Computed values

| Formula | Space group | Case | measured | Method | Remark | Result |
|---|---|---|---|---|---|---|
| tetragonal Ta<sub>2</sub>Nb<sub>2</sub>Ru | #139 | Sc substitutional on Ta (ScTa), 1 in 10 | - | OFR2 | - | density of states within about 0.4 eV of the Fermi level 0.713 states/eV per atom |
| tetragonal Hf<sub>2</sub>MnRh | #123 | (110) facet, 11.2 Å film | - | GGA-PBEsol | - | work function 4.3 eV |
| trigonal CoTeS | #156 | - | - | r²SCAN+rVV10 | - | computed band gap 0.0 eV |
| tetragonal Y<sub>3</sub>CuZn<sub>2</sub> | #123 | - | - | AM05 | - | computed band gap 0.0 eV |
| tetragonal Nb<sub>2</sub>Cr | #139 | neutral vacant Cr site (VCr), 27-atom cell, Cr-rich | - | HSE | doubtful: it includes the strain energy of another functional's geometry | defect formation energy 0.9 eV |
| orthorhombic BaLaCuS<sub>3</sub> | #62 | As substitutional on S (AsS) (site 1 of 3), 1 in 24 | - | GGA-PBEsol | doubtful: the moment doesn't fit the electron count, so bands are partly filled on this k-mesh | computed widest gap near the Fermi level 0.756 eV; computed gap between filled and empty levels 0.000 eV |
| SrPdIn | P-62m | (10-10) surface, 6.5 Å film | - | GAM | doubtful: it includes the strain energy of another functional's geometry | surface energy 0.6 J/m² |
| tetragonal ZrTiCu<sub>2</sub>Si<sub>4</sub> | #99 | - | - | HSE12s | - | density of states within about 0.4 eV of the Fermi level 0.335 states/eV per atom |
| rhombohedral CsRbAuCl | #160 | (11-20) facet, 7.2 Å film | - | HSE | - | electron affinity 1.6 eV |
| Cs<sub>2</sub>MoOF<sub>5</sub> | - | (100)-oriented slab, about 10 Å thick ({110} on the underlying cubic axes), with Br for the outermost F | - | GGA-PBEsol | - | largest spin moment on one atom 0.504 μB |
| cubic Rh<sub>3</sub>Sn<sub>7</sub> | #229 | neutral vacant Sn site (VSn) (4-fold site), 40-atom cell, Rh-rich | - | GGA-PBEsol | doubtful | defect formation energy 0.5 eV |
| Ca3PdNi | P21/m | (010) surface, 8.3 Å film | - | GGA-PBEsol | - | work function 2.9 eV |
| gamma′-trinickel aluminide | #221 | Pb substitutional on Ni (PbNi), 8.33% Pb | - | AM05 | - | net spin moment of the cell 0.000 μB; largest spin moment on one atom 0.000 μB |
| rhombohedral CaLa<sub>2</sub>ZrO<sub>6</sub> | #148 | (11-20) facet, 11.9 Å film | - | HSE | - | electron affinity 1.4 eV |
| tetragonal Pd<sub>4</sub>Au<sub>3</sub>Al | #139 | (100) facet, 8.2 Å film | - | r²SCAN+D3(BJ) | - | work function 5.0 eV |
| tetragonal CdHg<sub>2</sub>S<sub>3</sub> | #119 | neutral interstitial S (S<sub>i</sub>), 30-atom cell, from the pure elements | - | MS-B86bl | doubtful: it includes the strain energy of another functional's geometry | defect formation energy 1.5 eV |
| SrMgCu2Zn2 | P-3m1 | (11-20) surface, 8.6 Å film | - | r²SCAN | - | work function 3.5 eV |
| trigonal Mg<sub>2</sub>LaAs<sub>2</sub> | #164 | K substitutional on La (KLa), 1 in 9 | - | r²SCAN | - | lattice constant a 4.383 Å; lattice constant c 7.299 Å; mean distance from the doped site to its 6 nearest neighbours 3.229 Å; change in volume per atom 0.736 % |
| tetragonal Zr<sub>3</sub>Nb<sub>3</sub>C<sub>2</sub>N<sub>4</sub> | #99 | Ta substitutional on Nb (TaNb) (site 1 of 3), 1 in 12 | - | HSEsol | - | density of states within about 0.4 eV of the Fermi level 0.288 states/eV per atom |
| tetragonal RuNi<sub>8</sub> | #139 | neutral antisite Ru on the Ni sublattice (RuNi) (next to 11 Ni and 1 Ru), 27-atom cell | - | r²SCAN | - | mean outward shift of the defect site's first shell of neighbours 0.017 Å; largest shift of a host atom 0.021 Å |
| Mg2Sc2Pt3 | R-3m | (11-20) surface, 9.1 Å film | - | HSE | - | density of states within about 0.2 eV of the Fermi level 0.440 states/eV per atom |
| SrCaSn | Pnma | - | volume 35.12 Å³/atom (diffraction) | GGA-PBEsol | - | volume 34 Å³ per atom |
| double perovskite strontium aluminum niobate | - | S substitutional on O (SO), 1 in 24 | - | r²SCAN | - | mean distance from the doped site to its 2 nearest neighbours 2.243 Å; change in volume per atom 3.855 % |
| tetragonal Sr<sub>2</sub>Pt<sub>4</sub>Zn<sub>3</sub>Al | #115 | - | - | DFT-LDA | - | density of states within about 0.4 eV of the Fermi level 0.331 states/eV per atom |
| monoclinic Hf<sub>3</sub>S<sub>2</sub>SeTe<sub>3</sub> | #8 | ultrathin sheet, 1 layer | - | TM | - | work function 4.8 eV |
| tetragonal Y<sub>3</sub>PSb<sub>2</sub> | #139 | (001) facet, 8.9 Å film | - | r²SCAN | - | work function 4.2 eV |
| La2Au3Zn6 | P31m | neutral Au-on-Zn antisite (8-fold site), 33-atom cell | - | GGA-PBEsol | - | density of states within about 0.4 eV of the Fermi level 0.560 states/eV per atom |
| rhombohedral AsP | #166 | Te substitutional on P (TeP), 1 in 26 | - | DFT-LDA | - | density of states within about 0.4 eV of the Fermi level 0.224 states/eV per atom |
| hexagonal Ti<sub>4</sub>GaC<sub>2</sub>S | #187 | Ge substitutional on Ga (GeGa), 1 in 4 | - | r²SCAN+SOC | - | density of states within about 0.4 eV of the Fermi level 0.314 states/eV per atom |
| tetragonal ZnNi<sub>2</sub>Se<sub>4</sub> | #141 | neutral interstitial Zn (Zn<sub>i</sub>), 28-atom cell | - | HISS | doubtful: a label or description may not fit the structure that was computed | density of states within about 0.4 eV of the Fermi level 0.392 states/eV per atom |
| rhombohedral Hf<sub>2</sub>GaN | #160 | (11-20) facet, 9.5 Å film | - | HSE | - | computed band gap 0.0 eV |
| tetragonal Ag<sub>2</sub>MnGeS<sub>4</sub> | #82 | - | - | DD-RSH-CAM | - | computed widest gap near the Fermi level 2.566 eV; computed gap between filled and empty levels 2.566 eV; largest spin moment on one atom 4.547 μB |